formula, space group, system, functional, result, measured
MgAg₂F₈, I422, -, hybrid DFT (HSE06), a-axis length 5.401 Å; unit-cell parameter c 9.926 Å; calculated density 4.497 g/cm³; nearest-neighbor distance averaged over all atoms 1.941 Å, -
HfTi3Co2Au2, Cm, at 15 GPa, DFT (r2SCAN), a-axis length 10.63 Å; unit-cell edge length b 8.445 Å; unit-cell parameter c 5.860 Å; calculated density 11.91 g/cm³; nearest-neighbor distance averaged over all atoms 2.425 Å; shortest Au–neighbor distance in the first coordination shell 2.595 Å, -
YAlGeO5, Pbam, +3% biaxial strain in the (010) plane, DFT (r2SCAN), a-axis length 7.464 Å; unit-cell edge length b 8.170 Å; unit-cell parameter c 5.783 Å; calculated density 5.058 g/cm³; nearest-neighbor distance averaged over all atoms 1.903 Å; shortest Y–neighbor distance in the first coordination shell 2.234 Å, -
Ta₃Pd, Cmmm, at 8 GPa, DFT (r2SCAN), a-axis length 3.422 Å; unit-cell edge length b 4.386 Å; unit-cell parameter c 8.785 Å; calculated density 16.35 g/cm³; nearest-neighbor distance averaged over all atoms 2.733 Å; shortest Ta–neighbor distance in the first coordination shell 2.717 Å, -
Rb2Ag2HfTe4, C2/m, +2% biaxial strain in the (001) plane, DFT (r2SCAN), a-axis length 16.77 Å; unit-cell edge length b 4.454 Å; unit-cell parameter c 8.515 Å; calculated density 6.021 g/cm³; nearest-neighbor distance averaged over all atoms 3.055 Å; shortest Hf–neighbor distance in the first coordination shell 2.933 Å, -
KLiMnO₂, C2/m, no spin, DFT (PBEsol), a-axis length 10.85 Å; unit-cell edge length b 3.299 Å; unit-cell parameter c 7.939 Å; calculated density 3.510 g/cm³; nearest-neighbor distance averaged over all atoms 2.014 Å, -
Co₄FePtNi₁₂, P1̄, +1% uniaxial strain along [100], DFT (PBEsol), a-axis length 4.343 Å; unit-cell edge length b 6.541 Å; unit-cell parameter c 7.398 Å; calculated density 10.18 g/cm³; nearest-neighbor distance averaged over all atoms 2.427 Å; shortest Ni–neighbor distance in the first coordination shell 2.409 Å, -
manganese sesquioxide, R3̄, -1% biaxial strain in the (0001) plane, DFT (r2SCAN), a-axis length 10.26 Å; unit-cell parameter c 25.73 Å; calculated density 5.363 g/cm³; nearest-neighbor distance averaged over all atoms 1.945 Å; shortest Mn–neighbor distance in the first coordination shell 1.898 Å; maximum distance from Mn to its first-shell neighbors 2.669 Å, "unstrained Mn2O3 (R-3): a = 10.304, c = 25.769 Å (diffraction); unstrained Mn2O3 (α, Ia-3): density = 4.89 g/cm³ (298 K)"
MgGa₂HfO₆, R3, +1.5% uniaxial strain along [0001], hybrid DFT (HSE06), a-axis length 5.112 Å; unit-cell parameter c 14.00 Å; calculated density 6.893 g/cm³; nearest-neighbor distance averaged over all atoms 1.948 Å; shortest Mg–neighbor distance in the first coordination shell 2.062 Å; maximum distance from Mg to its first-shell neighbors 2.141 Å, -
CaSb, P6₃/mmc, +4.5% biaxial strain in the (0001) plane, DFT (r2SCAN), a-axis length 5.007 Å, -
KBa2BiO5, Immm, -0.5% biaxial strain in the (010) plane, hybrid DFT (HSE06), a-axis length 4.250 Å; unit-cell edge length b 6.508 Å; unit-cell parameter c 12.08 Å; calculated density 5.992 g/cm³; nearest-neighbor distance averaged over all atoms 2.324 Å; shortest Bi–neighbor distance in the first coordination shell 2.093 Å, -
lithium trisilicate, Pbcm, -0.8% uniaxial strain along [100], hybrid DFT (HSE06), a-axis length 5.940 Å; unit-cell edge length b 4.899 Å; unit-cell parameter c 19.75 Å; calculated density 2.428 g/cm³; nearest-neighbor distance averaged over all atoms 1.654 Å; shortest O–neighbor distance in the first coordination shell 1.578 Å, "Li2Si3O7 (Pbcm): a = 5.997, b = 4.869, c = 19.648 Å (298 K, diffraction, on the paper's own axes)"
ZrPd₅Ga, P4/mmm, -, DFT (r2SCAN), a-axis length 4.019 Å; unit-cell parameter c 6.977 Å; calculated density 10.21 g/cm³; nearest-neighbor distance averaged over all atoms 2.602 Å, -
D019 Ti3Sn, P63/mmc, +0.75% uniaxial strain along [0001], DFT (r2SCAN), a-axis length 5.881 Å; unit-cell parameter c 4.788 Å; calculated density 6.075 g/cm³; nearest-neighbor distance averaged over all atoms 2.916 Å; shortest Ti–neighbor distance in the first coordination shell 2.909 Å; maximum distance from Ti to its first-shell neighbors 2.972 Å, "unstrained Ti3Sn (D0_19, Ni3Sn type, P63/mmc): a = 5.916, c = 4.764 Å; unstrained Ti3Sn (P63/mmc): density = 6 g/cm³"
C₁₂H₄F₄Cl₂Se₂, P1̄, -0.5% uniaxial strain along [010], HSE06+D3, a-axis length 6.083 Å; unit-cell edge length b 7.376 Å; unit-cell parameter c 8.011 Å; calculated density 2.240 g/cm³; nearest-neighbor distance averaged over all atoms 1.336 Å; shortest C–neighbor distance in the first coordination shell 1.083 Å, -
Sc3InAl2N6, Amm2, +1.2% uniaxial strain along [010], hybrid DFT (HSE06), a-axis length 4.413 Å; unit-cell edge length b 4.494 Å; unit-cell parameter c 12.95 Å; calculated density 5.014 g/cm³; nearest-neighbor distance averaged over all atoms 2.077 Å; shortest N–neighbor distance in the first coordination shell 1.996 Å, -
Pb₅Zn₂Se₃Te₄, Imm2, -, DFT (PBEsol), a-axis length 4.207 Å; unit-cell edge length b 6.219 Å; unit-cell parameter c 30.32 Å; calculated density 8.015 g/cm³; nearest-neighbor distance averaged over all atoms 2.932 Å, -
AgCu₃Zn₄, P4/mmm, +0.75% uniaxial strain along [001], DFT (r2SCAN), a-axis length 3.960 Å; unit-cell parameter c 6.764 Å; calculated density 8.765 g/cm³; nearest-neighbor distance averaged over all atoms 2.572 Å; maximum distance from Ag to its first-shell neighbors 2.800 Å, -
AuSbSe, C2/m, -, DFT (r2SCAN), a-axis length 11.79 Å; unit-cell edge length b 4.018 Å; unit-cell parameter c 6.764 Å; calculated density 8.498 g/cm³; nearest-neighbor distance averaged over all atoms 2.614 Å; conventional-cell β 104.1 degrees, -
WAu, Pm-3m, -, DFT (PBEsol), a-axis length 3.198 Å; calculated density 19.33 g/cm³; nearest-neighbor distance averaged over all atoms 2.770 Å, -
PtZnPb2O6, R3, R3 order with 68% unlike pairs, DFT (PBEsol), a-axis length 5.605 Å; unit-cell parameter c 13.95 Å; calculated density 10.12 g/cm³; nearest-neighbor distance averaged over all atoms 2.076 Å, -
Co₃V₄O₆F₆, C2, -, PBE+U, a-axis length 10.69 Å; unit-cell edge length b 7.795 Å; unit-cell parameter c 8.021 Å; conventional-cell β 128.4 degrees, -
CaCo₃CuB, P6/mmm, +1.5% biaxial strain in the (0001) plane, DFT (PBEsol), a-axis length 5.067 Å; unit-cell parameter c 6.712 Å; calculated density 6.480 g/cm³; nearest-neighbor distance averaged over all atoms 2.227 Å; shortest Ca–neighbor distance in the first coordination shell 2.876 Å; maximum distance from Ca to its first-shell neighbors 3.356 Å, -
GaAlNBi, Pmn2₁, -, r²SCAN+D3(BJ), a-axis length 3.191 Å; unit-cell edge length b 9.425 Å; unit-cell parameter c 5.252 Å; calculated density 6.723 g/cm³; nearest-neighbor distance averaged over all atoms 2.126 Å; shortest N–neighbor distance in the first coordination shell 1.873 Å, -
Mn₂FeAl₃, P4/mmm, -2% biaxial strain in the (001) plane, DFT (PBEsol), a-axis length 2.787 Å; unit-cell parameter c 9.274 Å; calculated density 5.686 g/cm³; nearest-neighbor distance averaged over all atoms 2.481 Å; shortest Al–neighbor distance in the first coordination shell 2.422 Å; maximum distance from Al to its first-shell neighbors 3.230 Å, -
In₄BNP₄, R3m, -2.4% uniaxial strain along [0001], DFT (r2SCAN), a-axis length 3.889 Å; unit-cell parameter c 47.03 Å; calculated density 4.917 g/cm³; nearest-neighbor distance averaged over all atoms 2.260 Å; shortest B–neighbor distance in the first coordination shell 1.923 Å; maximum distance from B to its first-shell neighbors 1.923 Å, -
TiSSe, I2₁2₁2₁, +2% uniaxial strain along [010], DFT (PBEsol), a-axis length 5.480 Å; unit-cell edge length b 5.614 Å; unit-cell parameter c 10.09 Å; calculated density 3.401 g/cm³; nearest-neighbor distance averaged over all atoms 2.303 Å; shortest Ti–neighbor distance in the first coordination shell 2.261 Å, -
Cu2HgSnS4, I-42m, at 6 GPa, DFT (r2SCAN), a-axis length 5.462 Å; unit-cell parameter c 10.66 Å; calculated density 6.000 g/cm³; nearest-neighbor distance averaged over all atoms 2.300 Å; shortest S–neighbor distance in the first coordination shell 2.248 Å; maximum distance from S to its first-shell neighbors 2.513 Å, "Cu2HgSnS4 (I-42m) at ambient pressure: a = 5.58, c = 10.86 Å (single crystal, 296 K, single-crystal XRD); Cu2HgSnS4 (tetragonal, I-42m) at ambient pressure: density = 5.56 g/cm³ (experimental density)"
Ca₂Co₃Cd, R3̄m, spins parallel, DFT (PBEsol), a-axis length 5.096 Å; unit-cell parameter c 13.50 Å; calculated density 6.061 g/cm³; nearest-neighbor distance averaged over all atoms 2.718 Å, -
RhCo₃, P6̄m2, -0.5% uniaxial strain along [0001], DFT (PBEsol), a-axis length 2.556 Å; unit-cell parameter c 8.032 Å; calculated density 10.22 g/cm³; nearest-neighbor distance averaged over all atoms 2.455 Å; shortest Rh–neighbor distance in the first coordination shell 2.556 Å; maximum distance from Rh to its first-shell neighbors 2.563 Å, -
CaZn3In, I4mm, +2% biaxial strain in the (100) plane, DFT (r2SCAN), a-axis length 4.285 Å; unit-cell parameter c 11.48 Å; calculated density 5.536 g/cm³; nearest-neighbor distance averaged over all atoms 2.698 Å; shortest Zn–neighbor distance in the first coordination shell 2.534 Å; maximum distance from Zn to its first-shell neighbors 3.092 Å, -
Zr₃TeS₅, P31m, -, r²SCAN+D3(BJ), a-axis length 6.444 Å; unit-cell parameter c 6.175 Å; calculated density 4.199 g/cm³; nearest-neighbor distance averaged over all atoms 2.593 Å, -